Calculated properties

According to GGA-PBEsol, Sn at the In position (site 1 of 3) in rhombohedral ScIn3GaN5 (R3m) (site fraction 1/9) has a calculated largest gap near EF of 0.302 eV and a calculated electronic gap between occupied and empty levels of 0.000 eV.

At the r²SCAN level, N at the Se position (site 3 of 3) in a sheet of In8Te2Se3S3 (site fraction 1/6) shows a calculated largest gap near EF of 0.834 eV and a calculated electronic gap between occupied and empty levels of 0.596 eV.

According to r2SCANh, stannite-type Cu2HgSiTe4 has a calculated largest gap near EF of 0.830 eV and a calculated electronic gap between occupied and empty levels of 0.830 eV.

According to HSE06, Rb substituting for Ba in Ba2BiTaO6 (C2/m) (1 in 8) has a calculated largest gap near EF of 3.708 eV and a calculated electronic gap between occupied and empty levels of 0.000 eV. In experiments on Ba2BiTaO6 (R-3), the band gap is 3.2 eV (film, 40 nm, optical absorption).

At the DD-RSH-CAM level, S at the O position (site 1 of 3) in monoclinic PbSnO3 (lead metastannate) (C2/c) (site fraction 1/24) shows a calculated largest gap near EF of 2.680 eV and a calculated electronic gap between occupied and empty levels of 2.680 eV. When undoped PbSnO3 (Fd-3m) is measured, the band gap is 2.8 eV (powder, UV-vis diffuse reflectance).

According to LC-ωPBE, trigonal SnGeS2Se2 (P3m1) (remark: doubtful) has a calculated largest gap near EF of 5.141 eV and a calculated electronic gap between occupied and empty levels of 5.141 eV.

At the DSH level, a neutral F interstitial in PdZnF4 (I-4) (24-atom cell) shows a calculated largest gap near EF of 3.916 eV, a calculated electronic gap between occupied and empty levels of 3.916 eV, a total magnetic moment per cell of 1 Bohr magnetons and a maximum spin magnetic moment on a single atom of 0.446 Bohr magnetons.

According to HSE06, monoclinic CaMoSiO5 (C2/c) has a calculated largest gap near EF of 1.991 eV, a calculated electronic gap between occupied and empty levels of 1.217 eV and a maximum spin magnetic moment on a single atom of 1.199 Bohr magnetons.

According to HSE06, a neutral Pb vacancy (site 2 of 2) in MgPb3S4 (R-3m) (32-atom cell) has a calculated largest gap near EF of 0.848 eV and a calculated electronic gap between occupied and empty levels of 0.000 eV.

According to HSE06, the neutral Cu vacancy in orthorhombic CuBSSe (I2_12_12_1) (32 atoms/cell) has a calculated largest gap near EF of 2.675 eV and a calculated electronic gap between occupied and empty levels of 0.000 eV.

At the HSE06 level, a neutral native Cd interstitial in monoclinic CdHgZn6Te8 (Cm) (32 atoms/cell) shows a calculated largest gap near EF of 1.107 eV and a calculated electronic gap between occupied and empty levels of 1.107 eV.

At the HISS level, Ba at the Ti position in LiNbO3-type magnesium titanate (R3c) (site fraction 1/14) shows a calculated largest gap near EF of 3.073 eV, a total magnetic moment per cell of 2 Bohr magnetons and a maximum spin magnetic moment on a single atom of 0.632 Bohr magnetons. As measured, undoped MgTiO3 (geikielite, R-3) has a band gap of 3.7 eV.

At the HSE06 level, Ca at the Ta position in trirutile zinc tantalate (site fraction 1/8) shows a calculated largest gap near EF of 2.278 eV, a calculated electronic gap between occupied and empty levels of 0.000 eV, a total magnetic moment per cell of 2.988 Bohr magnetons and a maximum spin magnetic moment on a single atom of 0.450 Bohr magnetons. In experiments on undoped ZnTa2O6 (Pbcn), the band gap is 4.36 eV.

At the DD-r2SCANH level, the neutral Sb vacancy (2-fold site) in monoclinic CsRbSb2S4 (C2) (32 atoms/cell) shows a calculated largest gap near EF of 1.820 eV, a total magnetic moment per cell of 1 Bohr magnetons and a maximum spin magnetic moment on a single atom of 0.110 Bohr magnetons.

According to DD-r2SCANH, the neutral Rb vacancy in tetragonal Rb2MgMnF6 (P4/mmm) (30 atoms/cell) (remark: not the ground state) has a calculated largest gap near EF of 3.563 eV, a total magnetic moment per cell of 14 Bohr magnetons and a maximum spin magnetic moment on a single atom of 4.666 Bohr magnetons.

According to HSE06, Pt at the W position in hexagonal tungsten(VI) oxide (P6/mmm) (Pt doping level: 11.1%) has a calculated largest gap near EF of 0.580 eV, a calculated electronic gap between occupied and empty levels of 0.000 eV, a total magnetic moment per cell of 2 Bohr magnetons and a maximum spin magnetic moment on a single atom of 0.563 Bohr magnetons. Measurements on WO3 (hexagonal, P6/mmm) find a band gap of 2.74 eV (nanostructure, UV-vis diffuse reflectance).